DFT results

With DFT-r2SCAN, we obtain for MgRuIrO6 in P-31c a magnetization M of 0.11 Bohr magnetons per atom. With DFT-r2SCAN, we obtain for BaLaZn2 in P4/mmm a magnetization M of 0.07 Bohr magnetons per atom. With DFT-r2SCAN, we obtain for Ca4SiBi in C2/c a magnetization M of 0.06 Bohr magnetons per atom. With DFT-r2SCAN, we obtain for MgCoCrS4 in Imma a magnetization M of 0.00 Bohr magnetons per atom. Calculations on Mn2Pd7Cu2 in Imm2 with DFT-r2SCAN yield a magnetization M of 0.00 Bohr magnetons per atom. With r2SCAN+rVV10, we obtain for CsKRhCl6 in P312 a magnetization M of 0.00 Bohr magnetons per atom. Calculations on HfVO4 in C2/m with r2SCAN+U yield a magnetization M of 0.17 Bohr magnetons per atom. Calculations on Ca3Hf3TaN8 in R-3m with DFT-r2SCAN yield a magnetization M of 0.06 Bohr magnetons per atom. With DFT-r2SCAN, we obtain for LaYFe2Si4 in Pm a magnetization M of 0.00 Bohr magnetons per atom. With DFT-r2SCAN, we obtain for Sr2CuRuO6 in C2/m a magnetization M of 0.00 Bohr magnetons per atom. With r2SCAN+U, we obtain for K2Co2PtO6 in C2/m a magnetization M of 0.00 Bohr magnetons per atom. With DFT-r2SCAN, we obtain for Rb2Gd4Ag4S9 in C2/m a magnetization M of 0.00 Bohr magnetons per atom. With r2SCAN+U+rVV10, we obtain for Tl2CdMnCl6 in R-3 a magnetization M of 0.00 Bohr magnetons per atom. With r2SCAN+U, we obtain for Li2VF5·H2O in P-1 a magnetization M of 0.18 Bohr magnetons per atom. With DFT-r2SCAN, we obtain for Ca3MgNi14 in R3m a magnetization M of 0.35 Bohr magnetons per atom. With r2SCAN+U, we obtain for MgCo3P8O24 in C2 a magnetization M of 0.00 Bohr magnetons per atom. Calculations on CoTa2S5 in Cmcm with r2SCAN+rVV10 yield a magnetization M of 0.00 Bohr magnetons per atom. Calculations on CoAgZn6 in Pmm2 with DFT-r2SCAN yield a magnetization M of 0.00 Bohr magnetons per atom. With DFT-r2SCAN, we obtain for Ra2LaRuO6 in Fm-3m a magnetization M of 0.00 Bohr magnetons per atom. Calculations on BaNpTiO6 in P-31c with r2SCAN+U yield a magnetization M of 0.11 Bohr magnetons per atom. Calculations on BaTiIrO6 in P312 with DFT-r2SCAN yield a magnetization M of 0.00 Bohr magnetons per atom. Calculations on KPuSn2Cl8 in P-1 with r2SCAN+U yield a magnetization M of 0.42 Bohr magnetons per atom. With DFT-r2SCAN, we obtain for LaMn2Si2 in I4/mmm a magnetization M of 0.00 Bohr magnetons per atom. Measurements on it find a net moment of 0.688 μB/atom (give or take 0.08, the ferromagnetic component of a canted order, at 3 K, by neutron diffraction, on a powder). With DFT-r2SCAN, we obtain for Ag2Mn2AlS6 in C2/m a magnetization M of 0.64 Bohr magnetons per atom. Calculations on La4NiAl in P21/m with DFT-r2SCAN yield a magnetization M of 0.07 Bohr magnetons per atom. Calculations on CaCoAs2 in P4/nmm with DFT-r2SCAN yield a magnetization M of 0.00 Bohr magnetons per atom. Calculations on GaCrAsO6 in P42nm with r2SCAN+U yield a magnetization M of 0.22 Bohr magnetons per atom. Calculations on Hf2Mo3Cr in R-3m with DFT-r2SCAN yield a magnetization M of 0.00 Bohr magnetons per atom. With r2SCAN+rVV10, we obtain for AgPuH2Br8 in P-1 a magnetization M of 0.25 Bohr magnetons per atom. Calculations on Sr3Ca5Mn5Ti3O24 in P1 with r2SCAN+U yield a magnetization M of 0.07 Bohr magnetons per atom. Calculations on CeNiPH2 in P63/mmc with DFT-r2SCAN yield a magnetization M of 0.00 Bohr magnetons per atom. Calculations on Li4LaBi2 in P42/mnm with DFT-r2SCAN yield a magnetization M of 0.11 Bohr magnetons per atom.